Calculated properties

r2SCAN+rVV10 gives LuTiNO2 (space group I212121, #24) a direction-averaged hole mass mh (harmonic mean) of 0.871 m_e.

r²SCAN predicts that CsZnAs (space group C2/m, #12) (remark: doubtful) has a direction-averaged hole mass mh (harmonic mean) of 0.327 m_e.

r²SCAN gives MnIr4 (space group I4/m, #87) (remark: not the ground state) a cell length a of 6.043 Å, a length of lattice vector c of 3.848 Å, a ρ_calc of 19.47 g/cm³, an average nearest-neighbor distance of 2.680 Å and an average distance from Mn to its 12 nearest neighbors of 2.712 Å.

optB88-vdW gives Pt2CuAl2 (space group P3m1) (on the lattice of Ni2CuAl2) a DOS within ~0.2 eV of EF of 0.395 states/eV per atom.

HISS gives HfScPdAu3 (space group Imm2, #44) a DOS within ~0.4 eV of EF of 0.248 states/eV per atom and an energy of mixing ΔE_mix (reference states: Sc2PdAu3 and Hf2PdAu3, both in space group P4mm) of -26.79 meV per atom.

HSEsol predicts that YScCu2 (space group P4/mmm, #123) has a DOS within ~0.2 eV of EF of 0.476 states/eV per atom and an average electron speed at the Fermi level of 5.855 10⁵ m/s.

LDA predicts that PbCdSn2Se4 (space group P2/m, #10) has a heat of formation of -0.42 eV atom⁻¹.

r²SCAN predicts that In3Ga2Al2P7 (space group I-4m2, #119) has a heat of formation of -0.50 eV atom⁻¹.

HSE06 gives BaScIn2 (space group P4/mmm, #123) (fixed BaYIn2 cell) a DOS within ~0.2 eV of EF of 0.628 states/eV per atom and an average electron speed at the Fermi level of 5.170 10⁵ m/s.

In the lab, MoIr3 (P63/mmc) shows a = 5.487, c = 4.385 Å (polycrystal, X-ray powder diffraction). r²SCAN gives MoIr3 (space group P63/mmc) a cell length a of 5.503 Å, a length of lattice vector c of 4.387 Å, a ρ_calc of 19.41 g/cm³, an average nearest-neighbor distance of 2.707 Å, a shortest Ir–neighbor distance in the first coordination shell of 2.707 Å and a distance from iridium to the furthest atom in its first coordination sphere of 2.757 Å.

LDA predicts that Pb3ZnS3Se (space group P3m1, #156) has a heat of formation of -0.45 eV atom⁻¹.

PET-OMat-S+D3(BJ) (machine-learned potential) predicts that Cd2Zn3SSe4 (space group R3m, #160) ((11-20) biaxial strain, ε = -3%) (remark: without LO-TO splitting) has a highest Γ-point phonon frequency of 329 cm^-1.